First-principles data

platinum silicide (space group P6₃mc) was studied in DFT (PBE), where its D(E) averaged from about 0.2 eV below to about 0.2 eV above EF equals 0.319 states/eV per atom, its Hill-averaged shear modulus GH equals 8.12 GPa and its Hill Young's modulus EH equals 23.73 GPa.

zinc-blende Si₀.₅Ge₀.₅ (space group F4̄3m) was studied in GLLB-SC, where its hole effective mass (harmonic mean over directions) equals 0.152 m0.

LT-TiPtGe ((001) in-plane biaxial strain of +0.8%) was studied in HSE06 hybrid DFT, where its calculated smallest direct gap equals 2.585 eV.

MoPtSe₄ (space group P6̄m2) was studied in PBE+D3(BJ), where its D(E) averaged from about 0.2 eV below to about 0.2 eV above EF equals 0.528 states/eV per atom.

Within DFT (PBE), CuSn (space group Pm-3m) is found to have a D_calc of 7.923 g/cm³, a nearest-neighbor distance averaged over all atoms of 2.917 Å, a unit cell dimension a of 3.368 Å and an average nearest-neighbor distance at the 8-coordinate Sn site of 2.917 Å.

HfRu (space group Pm3̄m) (lattice fixed to that of HfCo) was studied in DFT (PBEsol), where its D(E) averaged from about 0.2 eV below to about 0.2 eV above EF equals 0.223 states/eV per atom, its average Fermi velocity equals 8.417 10⁵ m/s, its Hill-averaged shear modulus GH equals 133.5 GPa, its Hill Young's modulus EH equals 350.7 GPa, its stiffness matrix element C11 equals 534.2 GPa and its stiffness matrix element C44 equals 115.6 GPa.

Within r2SCAN meta-GGA, ordered Sn₀.₂₅Si₀.₇₅ (space group P3m1) (+1.6% (0001) biaxial strain, out-of-plane dimension fixed) is found to have a strain energy per atom of 7.073 meV atom⁻¹ and a mean biaxial stress (tension positive) of 2.899 GPa.

Within DFT-LDA, Mn₃RhN (space group Pm3̄m) (at 3 GPa) is found to have a calculated electronic band gap of 0.00 eV.

Within HSE06@PBE, ordered Sn₀.₇₅Ge₀.₂₅O₂ (space group Immm) ((100) in-plane biaxial strain of +1.5%) is found to have a calculated electronic band gap of 2.64 eV.

Sr₂Mn₂O₅ (space group Pbam) ((010) in-plane biaxial strain of +1.5%) was studied in MACE-MPA-0 (machine-learned potential) (remark: not the ground state), where its atomic volume equals 13.5 A^3/atom. Experimentally, unstrained Sr2Mn2O5 (Pbam) has a volume of 12.58 Å³/atom (diffraction).

cubic sodium thioantimonate (at 0.5 GPa) was studied in GLLB-SC, where its hole effective mass (harmonic mean over directions) equals 1.079 m0.

ordered Hf₁.₅Zr₀.₅NbN₃ (space group P3m1) ((0001) in-plane biaxial strain of +2.4%) was studied in r2SCAN meta-GGA, where its unit cell dimension a equals 3.252 Å, its lattice parameter c equals 15.22 Å, its D_calc equals 10.68 g/cm³, its nearest-neighbor distance averaged over all atoms equals 2.248 Å, its distance from hafnium to the furthest atom in its first coordination sphere equals 2.298 Å and its ε⊥ (normal to the (0001) plane) equals -2.302 %.